Calculated properties

| Compound | Symmetry | System | Functional | Remark | Result | experimental value |
|---|---|---|---|---|---|---|
| tetragonal CdSnO2 | P4/nmm, No. 129 | fixed MgSnO2 cell | PBE+D3(BJ) | - | hole conductivity effective mass (directional harmonic mean) 0.465 m_0 | - |
| orthorhombic antimony(III) selenide (Sb2Se3) | Pnma, No. 62 | +2% biaxial strain in (100), no Poisson relaxation | PBE+D3(BJ) | - | hole conductivity effective mass (directional harmonic mean) 0.482 m_0; strain energy 5.820 meV/atom; half-trace of the in-plane stress tensor (compression negative) 1.725 GPa | - |
| orthorhombic Ba3Ti2SnO9 | Pmm2, No. 25 | uniaxial strain ε = +1.5% along [010] | GGA-PBEsol | doubtful | hole conductivity effective mass (directional harmonic mean) 1.164 m_0 | - |
| ordered W0.25Mo0.75S0.25Se1.75 | - | freestanding sheet, biaxial in-plane strain ε = -2% | r²SCAN | - | hole conductivity effective mass (directional harmonic mean) 0.590 m_0; strain energy 12.82 meV/atom; average in-plane stress σ2D (+ tensile, − compressive) -3.276 N/m | - |
| tetragonal Hf2ZrSnS8 | I-42m, No. 121 | - | GGA-PBEsol | - | hole conductivity effective mass (directional harmonic mean) 0.573 m_0 | - |
| tetragonal BaAl2TiO6 | P4/mmm, No. 123 | - | rSCAN | - | hole conductivity effective mass (directional harmonic mean) 1.866 m_0 | - |
| BN | Fmm2 | -1.2% uniaxial strain along [100] | rVV10 | - | hole conductivity effective mass (directional harmonic mean) 0.931 m_0; strain energy 3.530 meV/atom; tension-positive uniaxial stress -10.10 GPa | - |
| orthorhombic ordered Mg0.5Zn0.25Hg0.25S0.25Te0.75 | Pmm2, No. 25 | biaxial ε∥ = +1%, (001) plane | DFT-LDA | - | hole conductivity effective mass (directional harmonic mean) 0.561 m_0 | - |
| rhombohedral Na2TiMoO6 | R3, No. 146 | biaxial ε∥ = -3%, (0001) plane | DFT-LDA | doubtful | hole conductivity effective mass (directional harmonic mean) 2.178 m_0 | - |
| 3R-molybdenum(IV) sulfide | - | biaxial ε∥ = -1%, (0001) plane | GGA-PBE | - | hole conductivity effective mass (directional harmonic mean) 0.736 m_0 | unstrained MoS2 (2H, P63/mmc): hole mass 0.8 m_e (in the basal plane, 20 K, ARPES) |
| rhombohedral Li8HfO6 | R-3, No. 148 | biaxial ε∥ = +3.6%, (0001) plane | r²SCAN | - | hole conductivity effective mass (directional harmonic mean) 1.312 m_0 | - |
| AlB4N3P2 | Cm | - | r2SCAN+D3(BJ) | - | hole conductivity effective mass (directional harmonic mean) 0.528 m_0 | - |
| orthorhombic zinc silicon nitride | Pna2_1, No. 33 | - | TPSS | - | hole conductivity effective mass (directional harmonic mean) 1.161 m_0 | - |
| rhombohedral silver aluminum oxide (AgAlO2) | R3m, No. 160 | under 3 GPa | r²SCAN | - | hole conductivity effective mass (directional harmonic mean) 1.361 m_0 | - |
| cubic KBaZrNbO6 | F-43m, No. 216 | biaxial ε∥ = -0.8%, (001) plane | SCAN | doubtful | hole conductivity effective mass (directional harmonic mean) 1.387 m_0 | - |
| monoclinic ordered Hf0.5Ti0.5O2 | P2_1, No. 4 | uniaxial strain ε = +1% along [100] | GGA-PBEsol | doubtful | hole conductivity effective mass (directional harmonic mean) 2.578 m_0 | - |
| tetragonal ordered Zr0.25Ti0.75O2 | P-4m2, No. 115 | under 16 GPa | DFT-LDA | doubtful | hole conductivity effective mass (directional harmonic mean) 1.545 m_0 | - |
| monoclinic lead(II) sulfite (PbSO3) | P2_1/m, No. 11 | biaxial ε∥ = +2.25%, (010) plane | GGA-PBEsol | - | hole conductivity effective mass (directional harmonic mean) 3.490 m_0; strain energy 4.204 meV/atom; half-trace of the in-plane stress tensor (compression negative) 2.251 GPa | - |
| tetragonal PbSi4C5 | I-4, No. 82 | - | AM05 | - | hole conductivity effective mass (directional harmonic mean) 0.487 m_0 | - |
| Rb3CsCl3I | Pm-3m | -1% uniaxial strain along [110] | GGA-PBE | - | hole conductivity effective mass (directional harmonic mean) 1.465 m_0; strain energy 0.212 meV/atom; tension-positive uniaxial stress -0.129 GPa | - |
| rhombohedral barium titanium oxide | - | biaxial ε∥ = -1%, (0001) plane | GGA-PBEsol | doubtful | hole conductivity effective mass (directional harmonic mean) 1.165 m_0 | - |
| tetragonal ZnSnO2 | P4mm, No. 99 | - | DFT-LDA | doubtful | hole conductivity effective mass (directional harmonic mean) 0.959 m_0 | - |
| YLuAl2O6 | P-3m1 | - | optB88-vdW | - | hole conductivity effective mass (directional harmonic mean) 1.259 m_0 | - |
| monoclinic ordered W0.5Mo0.5Se2 | C2/m, No. 12 | uniaxial strain ε = -3% along [010] | optB88-vdW | - | hole conductivity effective mass (directional harmonic mean) 0.940 m_0 | - |
| trigonal CdZn2S3 | P3m1, No. 156 | - | GGA-PBE | - | hole conductivity effective mass (directional harmonic mean) 0.482 m_0 | - |
| monoclinic ordered InGa0.5Al0.5O3 | Cm, No. 8 | +2.25% [100]/[010] shear strain | optB88-vdW | doubtful | hole conductivity effective mass (directional harmonic mean) 2.616 m_0 | - |
| ordered Sn0.25Ge0.75Se | - | freestanding sheet, biaxial in-plane strain ε = +1.6% | GGA-PBE | - | hole conductivity effective mass (directional harmonic mean) 0.286 m_0; strain energy 3.062 meV/atom; average in-plane stress σ2D (+ tensile, − compressive) 0.716 N/m | - |
| rhombohedral caesium germanium iodide (CsGeI3) | R3m, No. 160 | biaxial ε∥ = +0.5%, (11-20) plane | optB86b-vdW | - | hole conductivity effective mass (directional harmonic mean) 0.157 m_0 | - |
| orthorhombic ordered Si0.25Ge0.75O2 | Immm, No. 71 | - | DFT-LDA | - | hole conductivity effective mass (directional harmonic mean) 1.246 m_0 | - |
| orthorhombic silicon dioxide (SiO2) | Ima2, No. 46 | biaxial ε∥ = +0.8%, (001) plane | GGA-PBEsol | doubtful | hole conductivity effective mass (directional harmonic mean) 3.810 m_0 | - |
| 6H-SiC | P63mc | +1.2% biaxial strain in the (11-20) plane | GFN1-xTB (tight binding) | - | hole conductivity effective mass (directional harmonic mean) 1.032 m_0 | SiC (6H, P63mc): hole mass 1 m_e (p-type, Hall measurements) |
| monoclinic ordered Cd0.5Zn0.5S | Cm, No. 8 | uniaxial strain ε = -0.5% along [001] | GGA-PBEsol | - | hole conductivity effective mass (directional harmonic mean) 0.321 m_0; strain energy 0.145 meV/atom; tension-positive uniaxial stress -0.351 GPa | - |